Calculated properties

Compound  Symmetry  System  measured  Method  Remark  Result
HfMoN2  P-6m2  -  -  DFT (PBE)  -  volume per atom 11 A^3/atom
AgPb₄Se₄S₄  R3m  -  -  PBE+D3(BJ)  -  DOS near E_F (about ±0.4 eV) 0.481 states/eV per atom
ordered Sc₀.₂₅Al₀.₇₅N  Pm-3m  -  -  DFT (PBE)  -  volume per atom 9 A^3/atom
cubic potassium tin triiodide  -  -  -  HSE03  -  theoretical bandgap energy 0.6 eV
Zr₃SiO₈  P-43m  -  -  SevenNet-l3i5 (machine-learned potential)  -  E_f -3.2 eV/atom
CaMgZn4As4  P2/m  -1.2% biaxial strain in the (001) plane  -  hybrid DFT (HSE06)  -  theoretical bandgap energy 0.7 eV
B20 cobalt monosilicide  -  +4.5% shear strain between [001] and [110]  -  DFT (PBE)  -  lowest zone-center optical phonon frequency (negative if imaginary) 186.1 cm⁻¹
WMoSTe₃  P3m1  +2.4% uniaxial strain along [1-100], other dimensions held  -  DFT (LDA)  -  theoretical bandgap energy 0.0 eV
Ta₅Cr₃Al₂C₆  P3m1  +3% biaxial strain in the (0001) plane, other dimensions held  -  PET-OMat-S (machine-learned potential)  -  strain-induced change in total energy 30.42 meV/atom; average in-plane normal stress (+ tensile, − compressive) 12.80 GPa
SnSi₂  P3m1  -  -  PBE0  -  theoretical E_g (direct) 1.146 eV
SrRuO3  Pnma  -  -  DFT (PBE)  -  DOS near E_F (about ±0.4 eV) 0.838 states/eV per atom
cubic lead titanium oxide  Pm-3m  at 6 GPa  PbTiO3 (P4mm) at ambient pressure: volume = 12.62 Å³/atom (298 K, diffraction)  RPBE  -  volume per atom 12 A^3/atom
rutile-type iridium dioxide  -  -  volume = 10.68 Å³/atom (diffraction)  PET-OMat-S (machine-learned potential)  -  volume per atom 11 A^3/atom
Fe₂IrPt₃Ni₂  Pmmm  -  -  DFT (PBEsol)  -  volume per atom 13 A^3/atom
Ti₃C₂Ge  P6₃/mmc  at 1.5 GPa  Ti3C2Ge (MAX phase, P63/mmc) at ambient pressure: band gap = 0 eV (a metal, no gap)  DFT (PBEsol)  -  theoretical bandgap energy 0.0 eV
Pb2HfTiO6  P4/mmm  -  -  hybrid DFT (HSE06)  -  theoretical E_g (direct) 2.843 eV
trigonal Te  P3121  +1.5% biaxial strain in the (0001) plane  -  PBEsol+D3  -  strain-induced change in total energy 2.230 meV/atom; average in-plane normal stress (+ tensile, − compressive) 0.757 GPa
magnesium chromite (MgCr₂O₄)  I4₁/amd  -  -  LDA+U  -  magnetization M 0.0 μB/atom
TiRu₂IrO₈  Cmm2  -  -  DFT (PBE)  doubtful: it includes the strain energy of another functional's geometry  E_f -1.4 eV/atom
Ba₄Mg₃NiF₁₆  Cm  -  -  DFT (r2SCAN)  -  magnetization M 0.1 μB/atom
MgTaNbO₆  P-42₁m  -3.6% biaxial strain in the (001) plane  -  DFT (PBEsol)  -  a 4.556 angstrom; c 9.410 angstrom; calculated density 6.702 g/cm³; average nearest-neighbor distance 1.953 angstrom; d_min(Nb–first shell) 1.937 angstrom; longest center-to-vertex distance in the Nb coordination polyhedron 1.986 angstrom
Mn₃InN  Pm-3m  -  -  DFT (PBE)  -  theoretical bandgap energy 0.0 eV
MoTe2  -  sheet  -  PET-OMat-S (machine-learned potential)  without LO-TO splitting  ω_max(Γ) 291 cm⁻¹
YAlO3  Imma  -  YAlO3 (perovskite structure, Pnma): longitudinal speed of sound = 8.12 km/s (polycrystal), transverse speed of sound = 4.57 km/s (polycrystal)  SevenNet-0 (machine-learned potential)  -  shear modulus (VRH average) 86.59 GPa; Hill-averaged Young's modulus 224.2 GPa; ν_VRH 0.295; v_L (polycrystal) 7.553 km/s; polycrystalline shear wave velocity 4.075 km/s; Debye temperature from elastic constants 619.7 K